DFT results

We ran DFT-r2SCAN on Zr3MgN in Cmcm, no. 63 and found that its E_form is -0.80 eV per atom.

When Sc5Ga3 in P63/mcm is calculated with DFT-r2SCAN, the E_form is -0.59 eV per atom. When Sc5Ga3 (P63/mcm) is measured, the formation enthalpy is -475.2 kJ/mol, or -0.6156 eV/atom (powder, 298 K, direct synthesis calorimetry).

We ran DFT-r2SCAN on Ba2Pd9Sb3 in C2/c and found that its E_form is -0.62 eV per atom.

We ran r²SCAN+rVV10 on Y10S19 in P42/n, no. 86 and found that its E_form is -2.11 eV per atom.

When Na4SiO4 in P-1, no. 2 is calculated with r²SCAN+rVV10, the E_form is -2.31 eV per atom. Measurements on it find a formation enthalpy of -2083 kJ/mol, or -2.3985 eV/atom (298 K).

When Bi2TlAu2 in I4/mmm, no. 139 is calculated with DFT-r2SCAN, the E_form is 0.06 eV per atom.

We ran r²SCAN+rVV10 on Cu2CdGeSe3S in Cm and found that its E_form is -0.43 eV per atom.

When Au8As7O32P in C2, no. 5 is calculated with DFT-r2SCAN, the E_form is -0.87 eV per atom.

When Ti2Mn3Li4O10 in P-1, no. 2 is calculated with r²SCAN+U, the E_form is -2.49 eV per atom.

When In3AuO6 in C2/m, no. 12 is calculated with DFT-HSE06, the E_form is -0.92 eV per atom.

We ran DFT-r2SCAN on W2CuErO8 in P-1, no. 2 and found that its E_form is -2.47 eV per atom.

When SmRhIn in P-62m is calculated with DFT-r2SCAN, the E_form is -0.82 eV per atom.

When Na2SO3 in P-3 is calculated with r²SCAN+rVV10, the E_form is -1.85 eV per atom. In the lab, it shows a formation enthalpy of -1100.8 kJ/mol (298 K).

We ran DFT-r2SCAN on Nb3Ta6Te2S3 in P21/m, no. 11 and found that its E_form is -0.62 eV per atom.

We ran DFT-r2SCAN on CuCdAlS3 in C2221 and found that its E_form is -0.90 eV per atom.

We ran DFT-r2SCAN on Sn15Cu48Mn in Fmm2, no. 42 and found that its E_form is 0.03 eV per atom.

We ran r²SCAN+rVV10 on MgScAlO4 in C2/m and found that its E_form is -3.44 eV per atom.

When YGeO in P21/m is calculated with DFT-r2SCAN, the E_form is -2.30 eV per atom.

We ran r²SCAN+rVV10 on Hg3TeS2 in C2, no. 5 and found that its E_form is -0.19 eV per atom.

When Sn2O3 in R-3, no. 148 is calculated with vdW-DF-cx, the E_form is -1.55 eV per atom.

We ran HSE06+D3 on Ga2Se5 in C2/m, no. 12 and found that its E_form is -0.46 eV per atom.

We ran DFT-r2SCAN on GdDyC4 in Cmmm and found that its E_form is -0.34 eV per atom.

When SnV2O6 in P42/mnm is calculated with r²SCAN+rVV10, the E_form is -2.41 eV per atom.

We ran r²SCAN0 on Ba24Sr11MgO36 in Pm and found that its E_form is -2.78 eV per atom.